Crystal; Symmetry; Case; Theory; Result; measured
Mn2IrCoGe2; P-6m2; Ru(Ir) defect, 1-in-6 replacement; r2SCAN; "density of states within about 0.4 eV of the Fermi energy 0.491 states/eV per atom; spin polarization around the Fermi energy -13.45 %; total magnetization of the cell 47.71 μ_B; highest spin moment of any atom 3.516 μ_B"; -
Co4Cu7Si; P-43m; -; PBE; volume per atom 13.8 A^3/atom; -
TiSi; Cmmm; -; PBEsol; ΔEf -0.62 eV/atom; TiSi (Pnma): formation enthalpy -145 kJ/mol (direct reaction calorimetry)
(001)-oriented fcc Ti surface; -; thickness t = 12.3 Å; rSCAN; workfunction 4.17 eV; Ti (P63/mmc): work function 4.33 eV (clean surface in vacuum)